Experiment gives PbTiO3 (P4mm) a volume of 12.67 Å³/atom (158 K, diffraction).
Task: estimate the PBE+U result for cubic PbTiO3 (No. 221) (starting symmetry: Pmmm).
Answer: volume 12.6 Å³ per atom

Q: What does PBEsol give for NbNiAl2 (I-4m2)?
A: The volume is 14.4 Å³ per atom.